WC predicts that monoclinic scandium indium aluminum nitride Sc₄In₃AlN₈ in No. 8 has a formation energy of -1.3 eV atom⁻¹.
r2SCAN+D3(BJ) gives a trigonal Al₂CS(112̄0) slab in No. 156 (8.6 Å thick film) (remark: doubtful: it includes the strain energy of another functional's geometry) an E_surf of 1.4 J/m².
r2SCAN+D3(BJ) gives rhombohedral ordered Ge₀.₉Si₀.₁ in No. 160 a formation energy of 0.0 eV atom⁻¹.
r2SCAN predicts that Pb substituting for Ta in Ta2VC3 in C2/m (1 in 10) has a substitution energy E_sub of 8.2 eV.
PBEsol+D3(BJ) predicts that an Ag-for-Zn substitution (AgZn) (site 3 of 3) in orthorhombic magnesium zinc oxide MgZn₂O₃ in No. 25 (Ag doping level: 6.25%) has a M_tot per cell of 0.999 μB and a maximum atom-resolved spin moment of 0.278 μB.
PBEsol gives the (101̄0) face of silver subfluoride (Ag₂F) in No. 164 (12.7 Å thick film) an E_surf of 0.7 J/m².
SevenNet-0+D3(BJ) (machine-learned potential) predicts that a Te-for-P substitution (TeP) in tetragonal ordered AlAs₀.₅P₀.₅ in No. 115 (1/8 substitution) has a substitution energy E_sub of 0.6 eV.
PBE0@PBE predicts that cubic perovskite SrZrO₃ has a computed energy gap of 5.9 eV.
GLLB-SC gives monoclinic MoSSe in No. 8 a computed energy gap of 1.4 eV. In experiments on MoSSe (P3m1), the optical gap is 1.78 eV (film, 1 layer, 0 K, photoluminescence of the neutral exciton).
PBE0 predicts that orthorhombic Cd₃Se₂Te in No. 36 has a computed widest band gap in the vicinity of the Fermi level of 2.329 eV and a computed E_LUMO − E_HOMO of 2.329 eV.
PBEsol predicts that I substituting for Te in NiAs-type ZrTe in P63/mmc (1 in 18) has an electronic DOS in a window of about ±0.4 eV centered on the Fermi energy of 0.487 states/eV per atom.
PBEsol gives the (10-10) surface of α-Zr in P63/mmc (8.3 Å film) an electronic DOS in a window of about ±0.2 eV centered on the Fermi energy of 1.678 states/eV per atom.
PBEsol predicts that the (001) surface of TaAs2 in C2/m (13.5 Å film) has a mean NN distance of 2.567 angstrom, a height difference between the highest and lowest nuclei in the film of 11.90 angstrom and a minimum atomic pair distance r_min of 2.443 angstrom.
PBEsol+D3(BJ) gives As substituting for Se (site 1 of 2) in gamma-InSe in R3m (1 in 14) (remark: doubtful: it includes the strain energy of another functional's geometry) a substitution energy E_sub of 1.5 eV.
HSE06@PBE gives monoclinic KLaSiS₄ in No. 11 a computed widest band gap in the vicinity of the Fermi level of 3.796 eV and a computed E_LUMO − E_HOMO of 3.796 eV.
PBE0@PBE gives a trigonal Al₂GaB₃N₃P₃(101̄0) slab in No. 157 (9.6 Å thick film) a computed energy gap of 3.0 eV.
PBEsol gives a monoclinic sodium antimonide NaSb(001) slab in No. 14 (5.5 Å thick film) a computed minimum direct energy gap of 1.198 eV. In experiments on bulk NaSb (P21/c), the band gap is 0.82 eV.
PBEsol gives tetragonal barium strontium copper oxide BaSrCu₄O₄ in No. 119 a hole conductivity effective mass (directional harmonic mean) of 1.375 m_e.
r2SCAN predicts that a N-for-O substitution (NO) (3-fold site) in rhombohedral MgZnGe₂O₆ in No. 146 (1/24 substitution) has a lattice parameter along the a axis of 4.962 angstrom, a c-axis length of 13.85 angstrom, an average distance from the dopant site to its 3 nearest neighbors of 1.973 angstrom and a volume change per atom of 0.581 %.
SevenNet-0 (machine-learned potential) predicts that orthorhombic ordered TaW₀.₅Mo₀.₅ in No. 71 has a lowest optical phonon frequency at Γ (imaginary shown as negative) of 73.42 cm⁻¹.
PBE+D3(BJ) predicts that monoclinic Cs-K-Ag-Bi compound CsK₃Ag₂Bi₂ in No. 6 has a volume of 36 A^3/atom.
r2SCAN+rVV10 predicts that a two-dimensional structure of rhombohedral GeIn₂Te₄ in No. 166 (1-layer slab) has a mean NN distance of 2.901 angstrom, a vertical height h between the lowest and highest atoms of 10.36 angstrom and a lattice parameter along the a axis of 4.229 angstrom.
PBEsol predicts that a neutral In vacancy (VIn) in a sheet of InGaSeTe (36-atom host supercell) (remark: doubtful) has a work function of 5.0 eV.
PBEsol predicts that a Ge-for-Ga substitution (GeGa) in rhombohedral indium gallium sulfide InGaS₃ in No. 155 (Ge doping level: 25%) (remark: doubtful: the moment doesn't fit the electron count, so bands are partly filled on this k-mesh) has a M_tot per cell of 0.871 μB and a maximum atom-resolved spin moment of 0.128 μB.
PBE gives Hf4TiSnSiGeO16 in Pmmm (remark: doubtful) an electron effective mass of 1.16 m_e.
r2SCAN+rVV10 gives neutral H in an interstitial position (Hᵢ) in orthorhombic sodium iron fluoride NaFeF₃ in No. 63 (30 atoms per supercell, pure elements as reference) (remark: doubtful: the cell isn't fully relaxed) a formation energy of 2.5 eV.
r2SCAN gives the (001) surface of MoPt2-type VPt2 in Immm (16.8 Å film) (remark: doubtful: it includes the strain energy of another functional's geometry) an E_surf of 2.4 J/m².
revPBE predicts that a trigonal gold yttrium sulfide AuYS₂(112̄0) slab in No. 156 (4.4 Å thick film) (remark: doubtful: it includes the strain energy of another functional's geometry) has an E_surf of 0.2 J/m².
LDA predicts that the (11-20) surface of CuPt-ordered Ga2PAs in R3m (7.8 Å film) has a VBM depth below vacuum of 5.3 eV.
PBEsol+D3(BJ) gives a neutral O interstitial in β-Si3N4 in P63/m (28-atom cell, Si-rich) (remark: doubtful: it includes the strain energy of another functional's geometry) a formation energy of 1.3 eV.
rev-vdW-DF2 gives a Pb-for-Si substitution (PbSi) in cubic SrSi₂ (1/16 substitution) (remark: doubtful: it includes the strain energy of another functional's geometry) a substitution energy E_sub of 1.0 eV.
PBE+D3 gives Br substituting for Te in BaCd2CTe in P3m1 (1 in 6) (remark: doubtful: it includes the strain energy of another functional's geometry) a substitution energy E_sub of -0.7 eV.